DFT results

HSE06@PBE gives a sheet of ZrMo2O8 (zirconium molybdate) a computed largest energy gap near the Fermi level of 5.020 eV and a computed occupied-unoccupied gap of 5.020 eV.

PBEsol predicts that a neutral oxygen-site vacancy (site 1 of 4) in ZnSiO3 (zinc metasilicate) [Imm2] (30-atom supercell) has a computed largest energy gap near the Fermi level of 2.301 eV and a computed occupied-unoccupied gap of 2.301 eV.

PBEsol predicts that a neutral antimony-site vacancy in InGa2P2Sb [I-4m2] (30-atom supercell) has a computed largest energy gap near the Fermi level of 0.241 eV and a computed occupied-unoccupied gap of 0.000 eV.

HSE06 predicts that neutral oxygen at an interstitial site in ordered LaCl1.5I1.5 [Amm2] (24-atom supercell) has a computed largest energy gap near the Fermi level of 2.765 eV and a computed occupied-unoccupied gap of 2.765 eV.

HSE06 gives ordered LiCl0.5I0.5 [R-3m] a computed largest energy gap near the Fermi level of 4.402 eV and a computed occupied-unoccupied gap of 4.402 eV.

r2SCAN gives a neutral native hydrogen interstitial in monoclinic sodium hydroxide [P21/m] (24-atom supercell) (remark: doubtful: the moment doesn't fit the electron count, so bands are partly filled on this k-mesh) a computed largest energy gap near the Fermi level of 2.900 eV and a computed occupied-unoccupied gap of 0.000 eV.

LDA gives Mo2SSe3 [P3m1] a computed largest energy gap near the Fermi level of 0.734 eV and a computed occupied-unoccupied gap of 0.734 eV.

PBE+D3(BJ) predicts that a neutral arsenic-site vacancy (next to 1 Ga and 3 In) in ordered In0.2Ga0.4Al0.4As [Cm] (30-atom supercell) has a computed largest energy gap near the Fermi level of 0.437 eV and a computed occupied-unoccupied gap of 0.000 eV.

LAK gives a tantalum atom occupying a tungsten lattice site (site 2 of 2) in ordered Mg0.5Zn0.5WO4 [P2] (1/4 substitution) a computed largest energy gap near the Fermi level of 3.387 eV and a computed occupied-unoccupied gap of 0.000 eV.

PBE0@PBE gives a neutral oxygen-site vacancy (site 1 of 4) in NaCaHSiO4 [P21] (32-atom supercell) a computed largest energy gap near the Fermi level of 5.027 eV and a computed occupied-unoccupied gap of 5.027 eV.

PBEsol gives a neutral oxygen-site vacancy in SnO2 (tin dioxide) [P3221] (27-atom supercell) a computed largest energy gap near the Fermi level of 1.991 eV and a computed occupied-unoccupied gap of 1.991 eV. As measured, undoped SnO2 (phase not stated) has a band gap of 3.5 eV (before swift heavy ion irradiation).

PBEsol predicts that LaTaN2O [Fmmm] has a computed largest energy gap near the Fermi level of 0.592 eV and a computed occupied-unoccupied gap of 0.592 eV. In the lab, LaTaN2O (perovskite) shows an optical gap of 2.0 eV (powder, from absorption onset wavelength, diffuse reflectance).

LDA gives a sulfur atom occupying a bromine lattice site in ordered AgBr0.5I0.5 [R3m] (1/7 substitution) a computed largest energy gap near the Fermi level of 0.833 eV and a computed occupied-unoccupied gap of 0.000 eV.

PBE gives a neutral In vacancy (site 1 of 3) in ScIn3O6 [R3] (30-atom cell) a computed largest energy gap near the Fermi level of 1.869 eV and a computed occupied-unoccupied gap of 0.000 eV.

PBE predicts that a neutral Al vacancy in zinc-blende AlAs [F-43m] (54-atom cell) (remark: doubtful: the moment doesn't fit the electron count, so bands are partly filled on this k-mesh) has a computed largest energy gap near the Fermi level of 1.145 eV and a computed occupied-unoccupied gap of 0.000 eV. Experiment gives undoped AlAs (F-43m) a band gap of 2.16 eV (298 K).

HSE06 gives Al2AsP [P-4m2] a computed largest energy gap near the Fermi level of 1.948 eV and a computed occupied-unoccupied gap of 1.948 eV.

vdW-DF predicts that a neutral aluminum antisite on the gallium site (site 2 of 2) in Ga2AlAs3 [P3m1] (24-atom supercell) has a computed largest energy gap near the Fermi level of 0.741 eV and a computed occupied-unoccupied gap of 0.741 eV.

AM05 gives a neutral Ge interstitial in Ge7Si5 [Cm] (36-atom cell) a computed largest energy gap near the Fermi level of 0.334 eV and a computed occupied-unoccupied gap of 0.000 eV.

rev-vdW-DF2 predicts that WSSe [P3m1] has a computed largest energy gap near the Fermi level of 0.434 eV and a computed occupied-unoccupied gap of 0.434 eV. In the lab, WSSe (P3m1) shows an optical gap of 1.89 eV (film, 1 layer, 4 K, reflectance contrast and photoluminescence).

HSE06+D3(BJ)-ATM gives a cadmium atom occupying a calcium lattice site in CsCaCl3 (cesium calcium chloride) [Cmmm] (biaxially strained by -1.5% in the ordered crystal's own (110) plane, 1 out of 6) a computed largest energy gap near the Fermi level of 5.786 eV and a computed occupied-unoccupied gap of 5.786 eV.

PBEsol predicts that a neutral Li interstitial in cubic SrTiO3 [Pm-3m] (40-atom cell) has a computed largest energy gap near the Fermi level of 1.955 eV and a computed occupied-unoccupied gap of 0.000 eV. Experimentally, undoped SrTiO3 (Pm-3m) has a band gap of 3.2 eV (298 K).

HSE06@PBE gives Al3P2As [Imm2] a computed largest energy gap near the Fermi level of 2.112 eV and a computed occupied-unoccupied gap of 2.112 eV.

PBE0 gives a neutral potassium-site vacancy (9-fold site) in K4CdP2 [R-3m] (28-atom supercell) (remark: doubtful) a computed largest energy gap near the Fermi level of 1.396 eV.

PBE0 predicts that InAl3N4 [Cm] has a computed largest energy gap near the Fermi level of 4.261 eV and a computed occupied-unoccupied gap of 4.261 eV.